Computed values

When galena (lead(II) sulfide) (+0.5% biaxial strain in the (110) plane) is calculated with DFT (r2SCAN), the average volume per atom is 26.8 Å³/atom. When unstrained PbS (Fm-3m) is measured, the volume is 25.91 Å³/atom (150 K, diffraction). When Fe2TeS6 (space group P4_2/mnm) (at 20 GPa) is calculated with DFT (r2SCAN), the density of states N(E) averaged over approximately EF ± 0.4 eV is 0.407 states/eV per atom, the spin polarization ratio near the Fermi energy is -27.70 % and the largest local spin magnetic moment μ_spin is 1.240 μB. When AlAu3O6 (space group P-1) is calculated with DFT-PBEsol (remark: doubtful: it relaxed to a cell whose proportions differ from the given one's by over 8%), the speed of sound (shear waves, polycrystal) is 2.222 km/s and the θD from the mean sound velocity is 323.4 K. We ran DFT-PBEsol on Nb8Re (space group I4/mmm) (at 8 GPa) and found that its average volume per atom is 16.5 Å³/atom. When Cu3BiSe4 (space group C2/m) is calculated with PET-OMAD-S (machine-learned potential) (remark: without LO-TO splitting), the ω_max(Γ) is 243 1/cm. We ran rSCAN on IrSi2 (space group Fm-3m) (on the lattice of CoSi2) and found that its computed band gap is 0.00 eV. When Cs2ScI5 (space group P4/mmm) (-1.5% uniaxial strain along [001]) is calculated with LAK, the elastic strain energy is 1.225 meV atom⁻¹ and the applied uniaxial stress (σ > 0 for tension) is -0.486 GPa. We ran DFT-PBEsol on Pb2ZrSnO6 (space group Pmm2) (-1% biaxial strain in the (001) plane) and found that its average volume per atom is 13.9 Å³/atom. We ran DFT (r2SCAN) on Y4PSe2Te (space group P2/m) and found that its average volume per atom is 25.1 Å³/atom. When H-type lanthanum disilicate (+0.8% uniaxial strain along [010]) is calculated with DFT-PBEsol, the total (electronic + ionic) dielectric constant is 15.2. When TaNbC2 (space group C2/m) is calculated with DFT-PBEsol, the average volume per atom is 11.0 Å³/atom. When Ag3InSe2 (space group R32) (on the lattice of Ag3AuSe2) is calculated with DFT-PBEsol, the density of states N(E) averaged over approximately EF ± 0.2 eV is 0.604 states/eV per atom. When MnCo (space group Pm-3m) (+1.5% uniaxial strain along [001]) is calculated with WC, the density of states N(E) averaged over approximately EF ± 0.2 eV is 0.888 states/eV per atom, the mean Fermi velocity ⟨vF⟩ is 3.215 10⁵ m/s, the spin polarization ratio near the Fermi energy is 81.18 % and the largest local spin magnetic moment μ_spin is 2.691 μB. We ran hybrid DFT (HSE06) on Sc2Sb2Se3Te3 (space group Pm) (at 4 GPa) and found that its computed band gap is 0.55 eV. We ran DFT-PBEsol on AgNiF4 (space group P2_1/c) (spins up-up-down-down) and found that its density of states N(E) averaged over approximately EF ± 0.4 eV is 0.582 states/eV per atom, its largest local spin magnetic moment μ_spin is 1.199 μB and its energy relative to the FM-initialized state is 37.39 meV per Ni atom. When SrCuTeF (space group P4/nmm) is calculated with PBEsol+D3, the enthalpy of formation is -1.91 eV per atom.